Simulation summary

Ag3Sn (P63/mmc, No. 194) by AM05 -> volume per atom 18.1 Å3/atom; vs experimental value: Ag3Sn (Pmmn): volume = 18.49 Å³/atom (diffraction)
SrLa2ZrO6 (R3, No. 146) by DFT (PBEsol) -> volume per atom 15.7 Å3/atom
MgHfSiO5 (C2/c, No. 15) by DFT (PBEsol) -> volume per atom 12.8 Å3/atom
BaSr3Cu4Sb4 (C2/m, No. 12) by PET-OMat-S (machine-learned potential) -> volume per atom 27.2 Å3/atom
InGeTe2 (R-3m, No. 166) by PET-OMAD-S (machine-learned potential) -> volume per atom 27.3 Å3/atom
nickel disilicide (P4/mmm, No. 123) by PET-OMat-S (machine-learned potential) -> volume per atom 13.1 Å3/atom; vs experimental value: NiSi2 (Fm-3m): volume = 13.17 Å³/atom (diffraction)
Na2ClBr (R-3m, No. 166) by PBEsol+D3(BJ) -> volume per atom 22.5 Å3/atom
In3AlP2N2 (Cmm2, No. 35) by DFT-LDA -> volume per atom 18.2 Å3/atom
BaAg2Si2 (I4/mmm), -2% biaxial strain in the (110) plane by optB88-vdW -> volume per atom 21.5 Å3/atom
rock-salt PbSe (Fm-3m), at 4 GPa by DFT (PBEsol) -> volume per atom 26.5 Å3/atom; vs experimental value: PbSe (Fm-3m) at ambient pressure: volume = 28.71 Å³/atom (diffraction)
Ga4SnAs2Se (I-42m, No. 121) by r2SCAN meta-GGA -> volume per atom 24.8 Å3/atom
LaTiPt2Zn (I-4m2, No. 119), +2.25% isotropic strain within the (100) plane by HSE06 hybrid DFT -> volume per atom 20.1 Å3/atom
Be2Zn3S2Se3 (R3m, No. 160) by PET-OMat-S (machine-learned potential) -> volume per atom 19.8 Å3/atom
Zr4GaSi (I422, No. 97) by BEEF-vdW -> volume per atom 20.0 Å3/atom
Ca3GaAsO3 (P63/mmc) by r2SCAN meta-GGA -> volume per atom 20.2 Å3/atom
Ga2PAs (R-3m) by PET-OMat-S (machine-learned potential) -> volume per atom 22.7 Å3/atom
indium vanadate (Cmcm, No. 63), -0.75% isotropic strain within the (100) plane by r2SCAN meta-GGA -> volume per atom 13.4 Å3/atom; vs experimental value: unstrained InVO4 (Cmcm): volume = 13.53 Å³/atom (diffraction)
TaIr3Al2 (P4/mmm) by HSE06 hybrid DFT -> volume per atom 14.1 Å3/atom
Nb3Mo2Ru (P4/mmm, No. 123) by HSE06 hybrid DFT -> volume per atom 16.2 Å3/atom
AgBC4P2N2 (Cmm2, No. 35) by PET-OMAD-S (machine-learned potential) -> volume per atom 22.4 Å3/atom
Ti2VC2Si (P3m1, No. 156) by HSE03 -> volume per atom 11.3 Å3/atom
LiAgAl2S4 (I-4, No. 82) by HSEsol -> volume per atom 20.0 Å3/atom
Ga3AlAs2Sb2 (Pmm2) by mBEEF -> volume per atom 25.9 Å3/atom
Ga4AsSb3 (I-42m, No. 121) by r2SCAN meta-GGA -> volume per atom 27.1 Å3/atom
VCoGe (F-43m, No. 216) by DFT (PBEsol) -> volume per atom 13.5 Å3/atom
magnesium boron nitride (P4/mmm, No. 123), -1% isotropic strain within the (001) plane by PET-OMat-S (machine-learned potential) -> volume per atom 10.7 Å3/atom; vs experimental value: unstrained Mg3BN3 (P63/mmc): volume = 12.46 Å³/atom (diffraction)
wurtzite indium phosphide (P63mc, No. 186), -3% isotropic strain within the (10-10) plane by GFN1-xTB (tight binding) -> volume per atom 25.9 Å3/atom; vs experimental value: unstrained InP (F-43m): volume = 25.03 Å³/atom (diffraction)
TaNbBi2O10 (Amm2, No. 38) by SevenNet-0 (machine-learned potential) -> volume per atom 19.4 Å3/atom
orthorhombic cadmium stannate, +2.4% isotropic strain within the (100) plane by HSE06 hybrid DFT -> volume per atom 13.0 Å3/atom; vs experimental value: unstrained Cd2SnO4 (Pbam): volume = 12.51 Å³/atom (diffraction)
TaO (R-3m) by r2SCAN meta-GGA -> volume per atom 11.1 Å3/atom; vs experimental value: TaO (Fm-3m): volume = 10.50 Å³/atom (diffraction)
Sn7STe6 (R-3m) by r2SCAN meta-GGA -> volume per atom 31.1 Å3/atom
Sc3N2 (P-3m1), +1.5% biaxial strain in the (0001) plane by HSE06 hybrid DFT -> volume per atom 14.4 Å3/atom